Ni5Pd2IrSi8 (Pm) by DFT-PBE -> unit-cell edge length a 5.323 Å, b 3.402 Å, unit cell dimension c 11.73 Å, calculated density 7.218 g/cm3, average nearest-neighbor distance ⟨dNN⟩ 2.335 Å, β (conventional cell) 90.28 °
AlInYN3 (I4mm) by DFT-PBEsol -> unit-cell edge length a 3.297 Å, unit cell dimension c 13.30 Å, calculated density 6.266 g/cm3, average nearest-neighbor distance ⟨dNN⟩ 2.090 Å, minimum first-shell coordination distance d_min of In 2.124 Å, longest In–neighbour distance in the first coordination sphere 2.459 Å
FeNiO2 (P4/mmm) by DFT-PBEsol -> unit-cell edge length a 2.983 Å, unit cell dimension c 4.156 Å, calculated density 6.581 g/cm3, average nearest-neighbor distance ⟨dNN⟩ 2.078 Å
shandite-type Ni3Sn2S2 (R-3m), at 20 GPa by DFT-PBEsol -> unit-cell edge length a 5.100 Å, unit cell dimension c 12.66 Å, calculated density 8.345 g/cm3, average nearest-neighbor distance ⟨dNN⟩ 2.262 Å, minimum first-shell coordination distance d_min of S 2.143 Å, longest S–neighbour distance in the first coordination sphere 2.143 Å [measured: Ni3Sn2S2 (R-3m) at ambient pressure: a = 5.459, c = 13.169 Å (diffraction); Ni3Sn2S2 (rhombohedral, R-3m) at ambient pressure: density 6.97 g/cm³ (calculated from X-ray cell)]
CaHfTa2O8 (P2), -2.4% uniaxial strain along [001] by DFT-PBE -> unit-cell edge length a 5.021 Å, b 5.876 Å, unit cell dimension c 5.139 Å, calculated density 7.764 g/cm3, average nearest-neighbor distance ⟨dNN⟩ 1.978 Å, minimum first-shell coordination distance d_min of Ta 1.894 Å
IrRuNb2O8 (Cmmm), uniaxial [010] strain of +1.5% by DFT-PBE -> unit-cell edge length a 6.600 Å, b 6.773 Å, unit cell dimension c 6.222 Å, calculated density 7.248 g/cm3, average nearest-neighbor distance ⟨dNN⟩ 2.020 Å, minimum first-shell coordination distance d_min of O 2.005 Å
K2NiF4-type PbBa2O4, under 10 GPa by DFT-PBE -> unit-cell edge length a 4.237 Å, unit cell dimension c 13.13 Å, calculated density 7.693 g/cm3, average nearest-neighbor distance ⟨dNN⟩ 2.238 Å, minimum first-shell coordination distance d_min of O 2.118 Å, longest O–neighbour distance in the first coordination sphere 2.159 Å [measured: PbBa2O4 (K2NiF4 type, I4/mmm) at ambient pressure: a = 4.296, c = 13.3 Å; PbBa2O4 (tetragonal, I4/mmm) at ambient pressure: density 7.34 g/cm³]
V2O5 (I4/mmm) by DFT-r2SCAN -> unit-cell edge length a 4.944 Å, unit cell dimension c 8.728 Å, calculated density 2.831 g/cm3, average nearest-neighbor distance ⟨dNN⟩ 1.778 Å [measured: V2O5 (orthorhombic, Pmmn): density 3.35 g/cm³]